crystal  symmetry  case  theory  remark  result  experiment
Ga2Al2GeO8  C2/m  -  MACE-MPA-0 (machine-learned potential)  -  Hill-averaged shear modulus G$_H$ 86.31 GPa; E$_{VRH}$ 218.2 GPa  -
(11-20) hexagonal NaAuSe surface  P6$_3$/mmc, hexagonal  film thickness 8.8 Å  r²SCAN+D3(BJ)  -  ionization energy 5.4 eV  -
trigonal Zn₃SSeTe  P3m1  -  DFT (PBE)  -  formation energy per atom -0.6 eV/atom  -
CoNiAs2  P-3m1  -  DFT (PBE)  -  average volume per atom 14 Å³ per atom  -
(100) tetragonal YVO$_4$ surface  I4$_1$/amd, tetragonal  film thickness 7.1 Å  DFT (PBEsol)  -  ionization energy 7.4 eV  -
monoclinic MgGeO$_3$  C2/m, monoclinic  -  DFT (PBE)  -  average volume per atom 11 Å³ per atom  MgGeO3 (C2/c): volume = 10.88 Å³/atom (293 K, diffraction)
FePdSi2  P21  (001) surface, 9.3 Å film  optB86b-vdW  doubtful: it includes the strain energy of another functional's geometry  surface energy 1.9 J/m^2  -
1T-SnSSe  -  sheet, 1 monolayer  r²SCAN+D3(BJ)  doubtful: it includes the strain energy of another functional's geometry  formation energy per atom -0.4 eV/atom  -
(001) alpha-SrSi$_2$ surface  -  film thickness 8.1 Å  DFT (r2SCAN)  doubtful  WF 3.5 eV  -
HfSn  -  (11-20) film, about 8 Å thick, with Be for the outermost Hf  DFT (PBEsol)  -  WF 4.1 eV  -
trigonal Sc$_3$In$_4$GaBAl$_3$N$_{12}$  P3, trigonal  neutral N monovacancy (site 1 of 8), 24-atom simulation cell, with respect to the elemental phases  SevenNet-l3i5 (machine-learned potential)  -  defect formation enthalpy ΔH$_f$ 3.2 eV  -
NbFeSb half-Heusler  -  Zr dopant on a Nb site, 1 out of 8  DFT (PBE)  -  lattice parameter along the a axis 5.974 angstrom; avg. dopant–NN distance (4 neighbors) 2.643 angstrom; volume change per atom 1.057 %  -
cotunnite-type CaH2  Pnma  (010) surface, 7.1 Å film  DFT (r2SCAN)  -  E$_{vac}$ − E$_{CBM}$ 1.1 eV  -
SnSiO4  C2221  -  DFT (PBE)  -  average volume per atom 17 Å³ per atom  -
LiI  Fm-3m  (110) surface, 4.2 Å film  LAK  -  computed lowest direct band-gap energy E$_{dir}$ 4.265 eV  bulk LiI (rock salt, Fm-3m): band gap = 6.1 eV (mostly low-temperature values)
trigonal CdZnSSe  P3m1, trigonal  neutral Cd monovacancy, 36-atom simulation cell, with respect to the elemental phases  DFT (PBE)  doubtful: it includes the strain energy of another functional's geometry  defect formation enthalpy ΔH$_f$ 3.3 eV  -